First-principles data

With PBEsol, we obtain for trigonal O9Sc5Y (P3m1, no. 156) a formation energy of -3.5 eV/atom. Calculations on AlB2P3 (P3m1) (at 8 GPa) with r2SCAN+D3(BJ)-ATM yield a V/N of 14 Å³ per atom. Calculations on BaMg2O3 (Immm) (-2.25% biaxial strain in the (010) plane, other dimensions held) with r²SCAN yield an E(ε) − E(0) of 12.70 meV atom⁻¹ and an average of the two in-plane principal stresses (tension taken as positive) of -6.877 GPa. With SevenNet-l3i5 (machine-learned potential), we obtain for rhombohedral Ag2F6RbRh (R-3, no. 148) ((11-20) biaxial strain, ε = -0.8%) an E(ε) − E(0) of 0.245 meV atom⁻¹ and an average of the two in-plane principal stresses (tension taken as positive) of -0.303 GPa. With r2SCAN+D3(BJ), we obtain for triclinic Cl2Se2Zr (P-1, no. 2) a lattice parameter a of 6.485 Å, a lattice parameter b of 6.905 Å, a cell parameter along the c axis of 7.149 Å, a crystallographic density Dx of 4.167 g/cm^3 and a ⟨dNN⟩ of 2.465 Å. With PET-MAD-S 1.6 (machine-learned potential), we obtain for tetragonal AuMoTi2 (P4/mmm, no. 123) a c44 of 67.48 GPa, a Poisson's ratio (Voigt–Reuss–Hill average) of 0.308, a longitudinal wave velocity of the polycrystalline aggregate of 4.907 km s⁻¹, a polycrystalline shear wave velocity of 2.586 km s⁻¹ and a ΘD (elastic) of 340.1 K. Calculations on tetragonal AgAlSe2 (P-4m2, no. 115) with r2SCAN+D3(BJ)-ATM yield a V/N of 24 Å³ per atom. When AgAlSe2 (I-42d) is measured, the volume is 23.83 Å³/atom (diffraction). With PBEsol, we obtain for Ga2AlAsSb2 (Imm2) an effective mass of electrons of 0.04 m_e. With PBEsol, we obtain for rhombohedral AlO6Sb2Sc (R3m, no. 160) (remark: doubtful) a harmonic mean of the directional hole effective masses of 1.521 m_e. Calculations on rhombohedral C2CaN4Zn (R-3m, no. 166) (1/1 superlattice) with PET-OMat-S (machine-learned potential) yield a bulk modulus B0 of 82 GPa. With r2SCAN+D3(BJ), we obtain for cubic F6LiMoRb2 (Fm-3m, no. 225) a formation energy of -3.0 eV/atom. With TM, we obtain for cubic AgCu4Sn (F-43m, no. 216) a near-Fermi-level density of states (DOS, window half-width ≈ 0.2 eV) of 0.386 states/eV per atom. With SevenNet-l3i5 (machine-learned potential), we obtain for monoclinic Ba2Nb2O7 (C2/m, no. 12) (at a pressure of 8 GPa) (remark: without LO-TO splitting) a highest-frequency Γ mode without LO–TO splitting of 852 cm-1. With r²SCAN, we obtain for tetragonal Ge2SiSn (P-4m2, no. 115) a V/N of 25 Å³ per atom. Calculations on tetragonal AlAuTe2 (I-42d, no. 122) with SOGGA (remark: doubtful: the gap is so narrow that the bands may be inverted) yield an effective mass of electrons of 0.04 m_e. Calculations on rhombohedral FeInRh2 (R-3m, no. 166) ((0001) biaxial strain, ε = -1%) with SevenNet-0 (machine-learned potential) (remark: not the ground state) yield a V/N of 15 Å³ per atom.